DFT results

* Ti<sub>5</sub>Al<sub>2</sub>C<sub>3</sub> MAX phase, uniaxially strained by -1% along [0001]: PBE cell length a 3.080 Å, length of lattice vector c 48.08 Å, theoretical density 4.153 g/cm^3, average nearest-neighbor distance 2.257 Å, smallest first-neighbour distance of carbon 2.074 Å, longest C bond length in the first coordination shell 2.195 Å [expt.: unstrained Ti5Al2C3 (R-3m): a = 3.064, c = 48.23 Å (powder, X-ray diffraction)]
* ordered Ta<sub>0.5</sub>Nb<sub>0.5</sub>N [P3m1, #156], uniaxially strained by -1% along [11-20]: PBEsol avg. transverse strain ε<sub>T</sub> 0.249 %
* GaAl<sub>2</sub> [I4/mmm, #139], P = 7.5 GPa: PBEsol relative volume variation -8.091 %
* cubic titanium monocarbide, +3% biaxial strain parallel to (111), zero out-of-plane strain: PBEsol lowest optical-branch frequency at the BZ center (negative for an imaginary mode) 460.7 cm^-1
* SbInS<sub>2</sub>Te [Imm2, #44]: HSE06@PBE calculated E<sub>gap</sub> 0.6 eV
* Ni<sub>3</sub>GeSi<sub>2</sub> [Pm, #6], uniaxial ε_[001] = +2%, ε<sub>⊥</sub> = 0: PBEsol density of states N(E) averaged over approximately E<sub>F</sub> ± 0.4 eV 0.320 states/eV per atom, elastic strain energy 4.200 meV atom⁻¹, stress along the uniaxial loading direction (positive for tension) 5.409 GPa
* beta-quartz germania: PBE (remark: doubtful) directional harmonic mean hole mass ⟨1/m<sub>h</sub>*⟩⁻¹ 3.525 m_0
* WC [F-43m]: PET-OMAD-S (machine-learned potential) C<sub>11</sub> 315.0 GPa, C<sub>12</sub> 265.0 GPa, C<sub>44</sub> -21.18 GPa